DFT results

Crystal; Symmetry; System; Method; Remark; Result; measured
zirconium ditelluride (ZrTe2); P-3m1; -; vdW-DF-cx; -; "density 6.65 g/cm³; energy above competing phases -44 meV/atom; states at Fermi level 0.35 per eV per atom"; density = 6.38 g/cm³
Ca4N2S; I41/amd; -; derived from HSE06, and from the study of self-trapping (r2SCAN+rVV10, with the carrier's self-interaction removed), with any spin-orbit correction; -; computed band gap, with any spin-orbit shift, less the depth of the self-trapped hole's level 1.50 eV; -
CPtZr3(120) surface; Pnma; -; r2SCAN+rVV10; -; work function 3.42 eV; -
epsilon-Cu15Si4; -; -; r2SCAN meta-GGA; -; volume 11.7 Å³/atom; volume = 11.99 Å³/atom (diffraction)
Lu2CoGa3; P-3m1; -; r2SCAN meta-GGA; -; "largest atomic moment 1.63 μB; size of the spin polarisation at Fermi level 0.00 %"; -
NbS2Sn(0001) surface; P63/mmc; -; r2SCAN meta-GGA; on the Sn side of (0001), next to Sn; "barrier to splitting adsorbed H2O in r2SCAN 1.52 eV; barrier to splitting gaseous H2O in r2SCAN 1.46 eV; energy of H2O's fragments side by side in r2SCAN 1.02 eV; transition-state energy for splitting H2O in r2SCAN 1.46 eV"; -
ferruccite (NaBF4); Cmcm; -; G0W0 from r2SCAN; -; "computed least direct gap by G0W0 with spin-orbit coupling 14.42 eV; computed excess of the least direct gap over the band gap by G0W0 with spin-orbit coupling 0.28 eV"; -
wurtzite-stannite copper cadmium tin sulfide; -; -; r2SCAN meta-GGA; -; electronic permittivity by r2SCAN 9.35; -
BaBiGdO6Sr; P-1; -; r2SCAN+rVV10; -; formation energy -2.69 eV/atom; -
CrLiO6Si2(22-1) surface; C2/c; -; r2SCAN+U; -; surface energy 1.44 J/m2; -
Sc5Sn; Cmcm; (130) surface; r2SCAN meta-GGA; -; work function 3.46 eV; -
Al5Mn2Ti; I4/mmm; double counting: fixed, kelvin: 1000; r2SCAN+DMFT at 1000 K with a fixed double counting; -; magnetic ions' share of the states at the poorer edge of the gap by DMFT, taken as 0 if there is no gap or a wide band sets it 0.00 %; -